w-BN (ε_biax = +1.5% in the (0001) plane, all other strains zero) was studied in PET-OMAD-S (machine-learned potential) (remark: without LO-TO splitting), where its highest Γ-point phonon frequency equals 1099 1/cm. In experiments on unstrained BN (hexagonal, P63/mmc), the highest zone-centre phonon is 1370 cm⁻¹ (Lorentz oscillator parameters from literature infrared data).
Within DFT (r2SCAN), GaAlN2 (space group P4/mmm) (remark: without LO-TO splitting) is found to have a highest Γ-point phonon frequency of 671 1/cm.